Simulation summary

ordered Cd0.25Zn0.75O in No. 6 | DFT-LDA | electron band mass 0.10 m_e
La1 S3 Y1 (11-20) surface in No. 156, film thickness 9.0 Å | SCAN | ionisation energy 5.07 eV
In2Bi in P63/mmc, (10-10) surface, 9.5 Å film | DFT (PBE) | mean distance to the closest neighbouring atom 3.133 Å | extent of the slab's atomic coordinates along the surface normal 7.868 Å | shortest nearest-neighbor distance 2.960 Å
Al1 Ga4 N3 P2 in No. 160 | MACE-MPA-0 (machine-learned potential) (remark: without LO-TO splitting) | maximum zone-center phonon frequency (no LO-TO splitting) 640 cm^-1
Mo1 N1 in No. 159, O incorporated on the N sublattice (ON) (site 2 of 2), on 1 of 16 sublattice sites | rev-vdW-DF2 | mean density of states in a window of roughly ±0.4 eV centred on EF 0.372 states/eV per atom
V2AlC MAX phase in No. 194, neutral vanadium vacancy (Vac_V), 32-site supercell, all Δμ = 0 relative to the elemental phases | vdW-DF-cx (remark: doubtful: it includes the strain energy of another functional's geometry) | formation energy 4.02 eV
La2Mn3AuSi4 in C222 | DFT-LDA | cell length a 5.739 Å | cell parameter along the b axis 5.741 Å | lattice constant c 10.16 Å
C2 Hf3 N3 Zr2 in No. 160, Ta incorporated on the Zr sublattice (TaZr) (next to 6 N), doped with 25% tantalum | LAK | mean density of states in a window of roughly ±0.4 eV centred on EF 0.231 states/eV per atom
C3 Mo2 W1 in No. 8 | PET-OMat-S (machine-learned potential) (remark: without LO-TO splitting) | maximum zone-center phonon frequency (no LO-TO splitting) 662 cm^-1
alpha-GaTe, neutral Ga vacancy (VGa) (site 1 of 3), 36-atom supercell | PBE+D3(BJ) | average outward displacement of the defect's nearest neighbors -0.461 Å | displacement d_max of the most displaced host atom 0.825 Å
monoclinic ZrO2 in P21/c, (001) surface, 8.0 Å film | DFT (PBEsol) | calculated E_gap 3.89 eV [experiment: bulk ZrO2 (P21/c): band gap 5.5 eV]
Hf1 Li8 O6 in No. 148, N incorporated on the O sublattice (NO), doped with 16.7% nitrogen | DFT (PBEsol) | cell length a 5.497 Å | lattice constant c 15.48 Å | average bond length at the dopant site (7 nearest neighbors) 2.108 Å | ΔV_atom/V_atom 2.896 %
inverse perovskite LiBaF3, neutral F vacancy (VF), 40-atom supercell | HSE06@PBE | calculated widest gap in the density of states around EF 6.714 eV | calculated energy gap between occupied and unoccupied states 1.435 eV | M_tot per cell 1 Bohr magnetons | largest local magnetic moment (spin contribution) 0.023 Bohr magnetons [experiment: undoped LiBaF3 (Pm-3m): optical gap 10.08 eV (single crystal, VUV absorption edge)]
TiVSiGe in Pmm2, In substituting for Si, 12.5% In | DFT-LDA | mean density of states in a window of roughly ±0.4 eV centred on EF 0.689 states/eV per atom
ordered Hf0.75Zr0.25Se2 in No. 10, nanosheet, 2L | HSE06@PBE | calculated E_gap 1.12 eV
Al2 As2 In1 Sb1 in No. 156 | DFT-LDA | formation energy -0.26 eV/atom